First-principles data

* MgHgZn₄S₆ in P3m1, neutral Hg_Zn (site 1 of 4), 36-atom supercell: SCAN+rVV10 calculated widest gap near the Fermi level 1.255 eV, calculated gap between filled and empty levels 1.255 eV
* YTi₂Al₄ in I4/mmm, (100) slab, d_slab = 10.3 Å: HISS work function 4.5 eV
* Ti₃Cr₃CN₅ in P3m1: r²SCAN (remark: not the ground state) density of states within about 0.4 eV of the Fermi level 0.366 states/eV per atom, spin polarisation near the Fermi level 37.05 %, largest spin moment on one atom 2.597 μB
* tetragonal scheelite BiVO4 in I41/a, Ag substituting for V, 1 in 4: r²SCAN+rVV10 net spin moment of the cell 0.000 μB, largest spin moment on one atom 0.000 μB
* NiAg₂Al₅ in R3m, Au_Ag (next to 6 Ag and 6 Al), substituted fraction x = 1/8: GGA-PBEsol density of states within about 0.4 eV of the Fermi level 0.428 states/eV per atom
* InAlGaBP₄ in Pm: SevenNet-l3i5 (machine-learned potential) shear modulus (Hill average) 32.56 GPa, Young's modulus (Hill average) 83.39 GPa, energy of mixing from InAl2BP4 and InGa2BP4 in the Amm2 structure -0.033 meV/atom, Poisson's ratio (Hill average) 0.281, Vickers hardness (empirical estimate) 4.917 GPa, longitudinal speed of sound in a polycrystal 5.371 km/s
* CdCN₂ in R3̄m, Se_Cd, substituted fraction x = 1/8: AM05 calculated widest gap near the Fermi level 1.849 eV, calculated gap between filled and empty levels 1.849 eV
* CaSnO₃ in R3̄: SevenNet-0 (machine-learned potential) volume 14 Å³ per atom [measured: volume = 13.29 Å³/atom (diffraction)]
* BaMgBiH in P4/nmm: HSE calculated band gap 1.2 eV
* KCoCl₃ in P6₃/mmc: GGA-PBEsol lowest optical phonon at the zone centre (negative if imaginary) -116.8 cm⁻¹
* MnCoGa in I4mm: PET-OMat-S (machine-learned potential) (remark: without LO-TO splitting) highest zone-center phonon frequency 257 cm⁻¹
* NbW₃S₆Se₂ in P3m1, neutral V_W (site 3 of 3), 48-atom supercell: r²SCAN+D3(BJ) density of states within about 0.4 eV of the Fermi level 0.350 states/eV per atom
* Zr6B2CS3 in P-1, neutral S vacancy (site 1 of 2), 36-atom cell: r²SCAN mean outward shift of the defect site's first shell of neighbours 0.015 Å, largest shift of a host atom 0.046 Å
* MgCu₂O₃ in Pmmn, (010) slab, d_slab = 18.7 Å: LDA+U (remark: doubtful: it includes the strain energy of another functional's geometry) surface energy 1.7 J/m²
* TaNb₁₅ in Cmmm, neutral Oᵢ, 32-atom supercell: TM density of states within about 0.4 eV of the Fermi level 1.209 states/eV per atom
* CdPbO₃ in R3̄, F_O, substituted fraction x = 1/18: r²SCAN calculated gap between filled and empty levels 0.000 eV